formula	space group	system	theory	remark	result	expt.
hexagonal diamond Sn	P6_3/mmc, hexagonal	-	PBEsol	-	cell volume per atom 34.8 A^3/atom	Sn (I41/amd): volume = 27.06 Å³/atom (298 K, diffraction)
CaLa2Se3	P-3m1	-	LDA	-	DOS near E_F (about ±0.2 eV) 0.437 states/eV per atom	-
UBi2O6	P-3m1	-	PBEsol+SOC	-	cell volume per atom 13.7 A^3/atom	-
Ga1 Na1 O2	R-3m, rhombohedral	-	PBEsol	-	electron effective mass m* 0.25 m_0	-
Ca2 Si1 Te4	Imma, orthorhombic	ordered Imma structure with 46% unlike-atom pairs	r²SCAN-L	-	calculated band gap 0.00 eV	-
MgZrRuRh	F-43m	-	PBEsol	-	DOS near E_F (about ±0.4 eV) 0.550 states/eV per atom	-
Cu1 In2 Na1 Se2 Te2	C2, monoclinic	-	HSE06	-	calculated band gap 1.21 eV	-
B2 N4 P1 Sb3	I-4m2, tetragonal	-	HSE06	-	calculated band gap 0.00 eV	-
Ir3 V2 Zn1	P4/mmm, tetragonal	-	vdW-DF-cx	doubtful: it includes the strain energy of another functional's geometry	E_form -0.47 eV/atom	-
Cr3 Ga1 Se8 Ti1	R3m, rhombohedral	UUD spin structure	PBEsol	-	magnetic moment 0.23 μB per atom	-
Al7 As3 N2 P2	Cm, monoclinic	-	RS-DDH	-	calculated band gap 1.63 eV	-
beta-acetonitrile (C2H3N)	-	uniaxial strain ∥ [010]: +4.5%	HSE06+D3	-	calculated band gap 8.12 eV	-
Ca1 Co1 Ga2 Ni1	P4_2/mmc, tetragonal	-	HSE12	-	DOS near E_F (about ±0.2 eV) 0.359 states/eV per atom	-
Cu2 P2 U1	P-3m1, trigonal	biaxially strained by +2.25% in the (10-10) plane, cell otherwise fixed	PBEsol	doubtful	magnetic moment 0.40 μB per atom	-
GaAlBP3	Cm	on the lattice of GaAlBAs3	r²SCAN	-	hole effective mass (harmonic mean over directions) 0.254 m_0; G_VRH 60.12 GPa; polycrystalline Young's modulus (Hill) 134.9 GPa; VRH Poisson's ratio 0.122; longitudinal sound velocity v_l (polycrystalline) 7.008 km s⁻¹	-
Co7Ge	Fm-3m	-	SCAN+rVV10	-	DOS near E_F (about ±0.2 eV) 0.484 states/eV per atom; DOS spin polarization near E_F -16.44 %; largest atomic spin magnetic moment 1.655 Bohr magnetons	-
Au2 Nb1	P6/mmm, hexagonal	biaxially strained by -4.5% in the (11-20) plane, cell otherwise fixed	vdW-DF3-opt2	-	DOS near E_F (about ±0.2 eV) 0.300 states/eV per atom	-
SrNiPdInSi	Pma2	-	r²SCAN	-	cell volume per atom 19.4 A^3/atom	-
Ag1 Br7 Cs2	I4/mmm, tetragonal	-	PET-OMat-S (machine-learned potential)	-	E_form -0.99 eV/atom	-
Cr1 La2 Mg1 O6	R-3, rhombohedral	ε_biax = -1.6% in the (0001) plane	PBEsol	-	magnetic moment 0.20 μB per atom	-
Ag3 Ba2 Ni1 Si2	P3m1, trigonal	-	SG4	-	DOS near E_F (about ±0.2 eV) 0.441 states/eV per atom	-
ordered Sr0.5Ca0.5N2	C2, monoclinic	at 4 GPa	optB88-vdW	-	DOS near E_F (about ±0.2 eV) 0.430 states/eV per atom	-
Ge2SSe3	-	sheet	PBEsol	-	DOS near E_F (about ±0.2 eV) 0.263 states/eV per atom	-
Al1 K1 Te2	I4/mcm, tetragonal	-	HSE06	-	calculated E_g^dir 2.595 eV; G_VRH 11.99 GPa; polycrystalline Young's modulus (Hill) 29.68 GPa; total-energy difference E − E_C2/c -1.70 meV/atom; VRH Poisson's ratio 0.237; longitudinal sound velocity v_l (polycrystalline) 2.929 km s⁻¹	-